DFT results

crystal; symmetry; system; functional; remark; result; expt.
Ba4Cl4Si; C2/m; -; DFT (PBEsol); -; wavenumber of the lowest-lying optical phonon at the Brillouin zone centre (negative if imaginary) 42.52 cm-1; -
gadolinium bismuth sulfide GdBiS3; Cm; -; MACE-MPA-0 (machine-learned potential); -; bulk modulus K 27 GPa; -
tantalum gallium silicide Ta5GaSi2; Fmmm; Cd(Ga), 1 in every 4 substituted; HSEsol; -; DOS near EF (about ±0.4 eV) 0.208 states/eV per atom; -
Ti5MnRh4 intermetallic; P4/mmm; (101) facet, film thickness 5.8 Å; HSE03; -; E_vac − EF 3.74 eV; -
Sr2PtCuAl4 intermetallic; Pm; -; PET-OMat-S (machine-learned potential); -; V/N 22.0 Å³/atom; -
Pt3Ni5; R3m; (11-20) surface, 5.3 Å film; DFT (PBEsol); -; "DOS near EF (about ±0.2 eV) 1.928 states/eV per atom; degree of spin polarisation around EF -65.89 %; maximum site-projected spin moment 0.928 Bohr magnetons"; -
strontium chromium niobium oxide Sr2CrNbO6; C2/m; N(O) (5-fold site), 1 in every 18 substituted; hybrid DFT (HSE06); "not the ground state; doubtful"; calculated maximum bandgap in the neighbourhood of the Fermi energy 1.366 eV; undoped Sr2CrNbO6 (Fm-3m): band gap 2.36 eV (diffuse reflectance)
RbO8; P4/mmm; -; TM; -; DOS near EF (about ±0.4 eV) 0.398 states/eV per atom; -
Rh; Fm-3m; Mo substituting for Rh, 1 in 27; DFT (LDA); -; DOS near EF (about ±0.4 eV) 1.259 states/eV per atom; -
Al3Ga3PAs2Sb3; Cm; -; hybrid DFT (HSE06); -; calculated energy band gap 1.02 eV; -
sodium molybdenum fluoride Na2MoF6; P-31m; -; hybrid DFT (HSE06); -; net magnetization 0.22 Bohr magnetons per atom; -
iron boride FeB4; Pnnm; -; hybrid DFT (HSE06); -; DOS near EF (about ±0.4 eV) 0.200 states/eV per atom; -
IrNi5; Cm; -; hybrid DFT (HSE06); -; net magnetization 0.83 Bohr magnetons per atom; -
tin arsenide SnAs; P6_3/mmc; (10-10) facet, film thickness 10.3 Å; DFT (PBEsol); doubtful; DOS near EF (about ±0.2 eV) 0.453 states/eV per atom; -
Cd2Mg2Se3Te; R3m; -; DFT (PBEsol); without LO-TO splitting; highest Γ-point phonon frequency 292 cm-1; -
Bi2Te2Se; P21/m; (010) surface, 10.8 Å film; DFT (LDA); doubtful: the cell's symmetry or starting geometry may have kept it from a lower structure; VBM depth below vacuum 5.22 eV; -